Simulation summary

[MS2] NiIrGeSi (Pmc2_1, #26), +3.6% axial strain along [001] at fixed cross-section: density of electronic states g(E) within roughly 0.2 eV on either side of the Fermi level = 0.354 states/eV per atom
[PBEsol] MoTiN2 (Pmm2, #25): density of electronic states g(E) within roughly 0.2 eV on either side of the Fermi level = 0.084 states/eV per atom
[PBEsol] MoTi3Si4 (Pmmm, #47), -2.25% (010) biaxial strain, out-of-plane dimension fixed: density of electronic states g(E) within roughly 0.2 eV on either side of the Fermi level = 0.582 states/eV per atom, total energy per atom referenced to zero strain = 20.91 meV/atom, ⟨σ∥⟩ (tension positive) = -11.07 GPa
[PBEsol] PdCo2Si6 (P-3m1, #164): density of electronic states g(E) within roughly 0.2 eV on either side of the Fermi level = 0.242 states/eV per atom
[PBEsol] In7Sb (P-6m2, #187) (remark: doubtful): density of electronic states g(E) within roughly 0.2 eV on either side of the Fermi level = 0.512 states/eV per atom
[PBE] FeNi3Si4 (R3, #146): density of electronic states g(E) within roughly 0.2 eV on either side of the Fermi level = 0.403 states/eV per atom
[PBE] A15 V3Si (Pm-3n, #223), (001)-plane biaxial strain: +2%: density of electronic states g(E) within roughly 0.2 eV on either side of the Fermi level = 1.398 states/eV per atom, total energy per atom referenced to zero strain = 6.962 meV/atom, ⟨σ∥⟩ (tension positive) = 5.586 GPa
[revPBE] Pt2EuKAs2 (P-3m1, #164) (remark: doubtful): density of electronic states g(E) within roughly 0.2 eV on either side of the Fermi level = 1.100 states/eV per atom, spin polarization near the Fermi level = 24.18 %
[r2SCAN+D4] CsBi2 (Fd-3m) (remark: doubtful): density of electronic states g(E) within roughly 0.2 eV on either side of the Fermi level = 0.690 states/eV per atom
[LDA (VWN)] GaAs (P4/mmm) (remark: doubtful): density of electronic states g(E) within roughly 0.2 eV on either side of the Fermi level = 0.514 states/eV per atom, mean Fermi velocity ⟨vF⟩ = 9.006 10⁵ m/s
[r2SCAN] Co4InAlB4 (Cmmm): density of electronic states g(E) within roughly 0.2 eV on either side of the Fermi level = 0.535 states/eV per atom
[r2SCAN] NiPt (R-3m): density of electronic states g(E) within roughly 0.2 eV on either side of the Fermi level = 0.648 states/eV per atom, mean Fermi velocity ⟨vF⟩ = 5.397 10⁵ m/s, spin polarization near the Fermi level = -46.93 %, maximum spin magnetic moment on a single atom = 0.937 μ_B [measured: Ni0.5Pt0.5 (alloy, Fm-3m): ordered moment 0.28 μB (for Ni, magnetic diffuse neutron scattering)]
[LAK] PtPd5Ge2Si (Pm): density of electronic states g(E) within roughly 0.2 eV on either side of the Fermi level = 0.207 states/eV per atom
[RPBE] NiFeSi2O6 (R-3, #148): density of electronic states g(E) within roughly 0.2 eV on either side of the Fermi level = 0.479 states/eV per atom, spin polarization near the Fermi level = -100 %, maximum spin magnetic moment on a single atom = 3.769 μ_B
[WC] B2 RuHf: density of electronic states g(E) within roughly 0.2 eV on either side of the Fermi level = 0.235 states/eV per atom, mean Fermi velocity ⟨vF⟩ = 6.865 10⁵ m/s, Drude plasma energy ħω_p averaged over directions = 4.129 eV, direction-averaged resistivity scaling figure of merit (ρ0λ) = 23.49 10⁻¹⁶ Ω m²
[PBE] Zn4Cu2AuRh (Pmmm, #47): density of electronic states g(E) within roughly 0.2 eV on either side of the Fermi level = 0.349 states/eV per atom